Calculated properties

At the DFT-PBEsol level, LiScIrAs (space group F-43m) shows an atomic volume of 14.7 Å³ per atom.

At the DFT-HSE06 level, RbCl (rubidium chloride) (space group P6_3/mmc) shows a calculated VBM–CBM gap of 6.13 eV. Experiment gives RbCl (rocksalt, Fm-3m) a band gap of 8.2 eV (80 K, direct, Γ15(3/2)-Γ1 interband threshold, optical absorption).

According to SevenNet-0 (machine-learned potential), Ba2AgAuSb2 (space group Pc) has a lowest ω_opt(Γ) (< 0 if imaginary) of 28.97 cm^-1.

At the DFT-PBEsol level, Ti2Mo (space group Cmcm) shows a lowest ω_opt(Γ) (< 0 if imaginary) of 116.1 cm^-1.

According to DFT-PBEsol, HfCuAl (space group P-6m2) has a near-Fermi-level density of states (DOS, window half-width ≈ 0.2 eV) of 0.574 states/eV per atom, a Voigt–Reuss–Hill shear modulus of 78.61 GPa, a Young's modulus E in the Hill approximation of 197.1 GPa, a stiffness matrix element C11 of 245.9 GPa, a stiffness matrix element C12 of 75.78 GPa and a stiffness matrix element C13 of 96.52 GPa.

According to optB86b-vdW, KInSe (space group Cmcm) has a formation energy per atom of -0.63 eV per atom.

At the DFT-r2SCAN level, CdLa2VO6 (space group R-3) (on the lattice of MgLa2VO6) shows a magnetic moment of 0.10 μB per atom.

At the DFT-PBEsol level, Cs2AuSb (space group Cmcm) (remark: doubtful) shows an orientationally averaged electronic relative permittivity εr,∞ of 7.522 and a n_avg (long-wavelength limit, mean over directions) of 2.743.

According to DFT-r2SCAN, Al2O3 (aluminium oxide) (space group C2/m) has an atomic volume of 9.0 Å³ per atom. In experiments on Al2O3 (R-3c), the volume is 8.50 Å³/atom (diffraction).

According to PET-OMAD-S (machine-learned potential), La3YP4 (space group Pm-3m) has a Voigt–Reuss–Hill shear modulus of 29.57 GPa, a Young's modulus E in the Hill approximation of 79.76 GPa, a largest normal-mode wavenumber at the simulation cell's Brillouin-zone center of 203.4 cm^-1, an E_mix (ref. LaP and YP, both Fm-3m) of 31.99 meV atom⁻¹, a Poisson's ratio νH in the Hill approximation of 0.349 and an isotropic aggregate VP of 5.020 km/s.

At the AM05 level, BaRhInSn (space group R3m) shows a formation energy per atom of -0.45 eV per atom.

At the r²SCAN+rVV10 level, Ge6SSeTe4 (space group P3m1) (-1% biaxial strain in the (0001) plane) shows an atomic volume of 25.1 Å³ per atom.